Simulation summary

* RuTiBa$_{2}$O$_{6}$ (#225): SevenNet-l3i5 (machine-learned potential) (remark: without LO-TO splitting) top optical phonon 672 cm⁻¹
* Sb$_{2}$Ga$_{2}$N$_{3}$As (#8): PET-OMAD-S (machine-learned potential) (remark: without LO-TO splitting) top optical phonon 727 cm⁻¹
* hcp Ag (P63/mmc), -0.75% biaxial strain in the (0001) plane: PET-OMat-S (machine-learned potential) energy relative to the unstrained cell 0.747 meV/atom, mean in-plane stress, positive in tension -0.829 GPa
* Sn$_{2}$NiCu$_{5}$ (#25), uniaxial [010] strain of +1.6%: GGA-PBE longest distance from Sn to its first shell of neighbours 2.812 Å, mean transverse strain -0.525 %
* ZnSnO$_{2}$ (#6): DFT-LDA volume 14.4 Å³ per atom
* cubic cesium lead chloride: PBE+D3(BJ) bulk modulus 24 GPa [expt.: bulk modulus = 20.5 GPa (cubic perovskite, single crystal, 323 K, adiabatic, Hill average from single-crystal elastic constants, ultrasonic pulse)]
* Zn$_{4}$Ni (#229): GGA-PBEsol volume 16.1 Å³ per atom
* aluminum arsenide (AlAs) (#205): SCAN computed smallest direct gap 0.709 eV [expt.: AlAs (F-43m): smallest direct gap = 3.13 eV (Γ point)]
* LiSbTe$_{2}$ (#166), -3% (0001) biaxial strain: PET-OMAD-S (machine-learned potential) volume 26.3 Å³ per atom
* AgLiBaGeSe$_{4}$ (#82): HSE06@PBE computed smallest direct gap 1.488 eV
* AlKNa$_{2}$F$_{6}$ (#225): SevenNet-l3i5 (machine-learned potential) volume 15.6 Å³ per atom
* CdPbSeTe (#160), under an applied pressure of 4 GPa: GGA-PBE lattice constant a 4.266 Å, lattice constant c 20.75 Å, density 8.016 g/cm³, mean distance to the nearest neighbour 2.936 Å, shortest distance from Te to its first shell of neighbours 2.991 Å, longest distance from Te to its first shell of neighbours 3.165 Å
* ZnCdSeTe (#156), +1.6% uniaxial deformation along [11$\bar{2}$0], cell otherwise fixed: GGA-PBEsol lowest optical phonon at the zone centre (negative if imaginary) 39.26 cm⁻¹
* CdSnSi2O7 (C2), -0.75% biaxial strain in the (001) plane: MACE-MPA-0 (machine-learned potential) volume 12.3 Å³ per atom
* bismuth tellurochloride (BiTeCl), 2D sheet, uniaxial ε = +0.8% along the shortest lattice translation: GGA-PBEsol mean distance to the nearest neighbour 2.944 Å, height between the outermost atoms 3.356 Å, shortest distance from Te to its first shell of neighbours 3.009 Å, longest distance from Te to its first shell of neighbours 3.014 Å, transverse strain in the plane -0.208 %
* ordered InGa0.5Al0.5S3 (Cm, No. 8): GGA-PBEsol (remark: doubtful) hole mass (harmonic mean over directions) 0.676 m_e
* GaAgTeSe (#6): GGA-PBEsol density 7.187 g/cm³, mean distance to the nearest neighbour 2.653 Å, lattice constant a 4.078 Å, lattice constant b 3.986 Å, lattice constant c 10.92 Å, β of the conventional cell 90.45 °
* α′-InAg$_{3}$, -0.8% (111) biaxial strain: PBE+D3(BJ) (remark: doubtful) density of states within about 0.2 eV of the Fermi level 0.298 states/eV per atom, energy relative to the unstrained cell 0.307 meV/atom
* ordered Sn$_{0.5}$Ge$_{0.5}$O$_{2}$ (#14), (001) in-plane biaxial strain of +1.6%, no out-of-plane cell relaxation: PET-MAD-S 1.6 (machine-learned potential) energy relative to the unstrained cell 8.821 meV/atom, mean in-plane stress, positive in tension 8.644 GPa
* Sr2CuWO6 (I4/m), +1.5% uniaxial strain along [100]: SevenNet-0 (machine-learned potential) volume 13.0 Å³ per atom [expt.: unstrained Sr2CuWO6 (I4/m): volume = 12.32 Å³/atom (diffraction)]
* ordered W0.5Mo0.5PI (P-6m2, No. 187): rev-vdW-DF2 volume 20.3 Å³ per atom
* CsBrF (#139), +1.5% (001) biaxial strain: GGA-PBE computed smallest direct gap 2.526 eV
* AlYLa$_{2}$O$_{6}$ (#123): AM05 mean electron mass 0.61 electron masses
* NbHf$_{2}$N$_{3}$ (#139): GGA-PBE energy of formation -1.44 eV per atom
* GaB3N2P2 (P-6m2): r²SCAN+rVV10 mean electron mass 0.34 electron masses
* LuOBiS2 (P4/nmm): DFT-LDA (remark: doubtful: the k-points may have missed a band edge, or a crossing of bands) computed band gap 0.77 eV
* Al$_{2}$TaTi (#12), uniaxial [010] strain of -0.75%: DFT-LDA volume 15.6 Å³ per atom
* KAs$_{4}$O$_{6}$I (#191), (0001) in-plane biaxial strain of +1.5%, no out-of-plane cell relaxation: HSE06@PBE computed band gap 3.09 eV
* CoPtFe$_{2}$ (#65): GGA-PBEsol net moment 1.81 μB per atom
* FeCo (#166): GGA-PBEsol energy of formation 0.08 eV per atom
* ordered Ga$_{0.5}$Al$_{0.5}$As (#156): GGA-PBE volume 23.7 Å³ per atom
* Ni$_{2}$PtMn (#25): SevenNet-0 (machine-learned potential) (remark: without LO-TO splitting) top optical phonon 245 cm⁻¹